Calculated properties

Crystal & Symmetry & measured & Theory & Cell volume per atom [Å^3/atom] \\
\hline
cubic vanadium(II) fluoride (VF₂) & Pa3̄ & VF2 (P42/mnm): volume = 12.44 Å³/atom (diffraction) & r²SCAN+U+rVV10 & 11.2 \\
hexagonal TlNiF₃ & P6₃/mmc & - & GGA-PBE & 16.8 \\
cubic TiFe₄Si₃ & Im3̄m & - & r2SCAN meta-GGA & 10.7 \\
rhombohedral Mg₂FeOsO₆ & R3 & - & r²SCAN+U & 10.3 \\
monoclinic Sn₁₆ICl₈F₅₅ & Pm & - & r²SCAN+rVV10 & 16.8 \\
trigonal LiScBeP₂ & P3m1 & - & r2SCAN meta-GGA & 15.3 \\
Sr2MgIrO6 & C2/m & - & r2SCAN meta-GGA & 12.3 \\
orthorhombic LaCuMgS₃ & Cmcm & - & HSEsol & 18.7 \\
Li3Ca4Ag & Im-3m & - & GGA-PBE & 29.1 \\
cubic Sr₂FeRuO₆ & Fm3̄m & - & r²SCAN+U & 12.1 \\
tetragonal RbAuUNTe & P4/nmm & - & r2SCAN meta-GGA & 25.7 \\
pyrite-type NiSe2 & Pa-3 & volume = 17.67 Å³/atom (diffraction) & GGA-PBE & 17.4 \\
tetragonal KNaO & P4/nmm & - & r²SCAN+rVV10 & 15.9 \\
trigonal FeCo₃Al₂ & P3̄m1 & - & r2SCAN meta-GGA & 11.3 \\
cubic Rb₂Ni₂F₉ & Pm3̄m & - & r²SCAN+U & 16.1 \\
orthorhombic LaAuAl & Pnma & - & r2SCAN meta-GGA & 23.2 \\
Bi2Mn3O8F2 & C2/m & - & r2SCAN meta-GGA & 12.8 \\
pyrite-type PtSb2 & Pa-3 & volume = 22.28 Å³/atom (diffraction) & r2SCAN meta-GGA & 22.9 \\
tetragonal Na₄NpO₅ & I4/m & volume = 13.10 Å³/atom (298 K, diffraction) & r2SCAN meta-GGA & 12.9 \\
cubic PbThO₃ & Pm3̄m & - & r2SCAN meta-GGA & 18.7 \\
rhombohedral Ca₂CoOsO₆ & R3̄ & - & r²SCAN+rVV10 & 11.3 \\
rhombohedral tricalcium silicate & R3m & volume = 13.10 Å³/atom (diffraction) & r2SCAN meta-GGA & 13.6 \\
tetragonal KAgTe & I4/mmm & - & GGA-PBE & 47.6 \\
orthorhombic NaCu₂F₆ & Imma & - & r2SCAN meta-GGA & 14.3 \\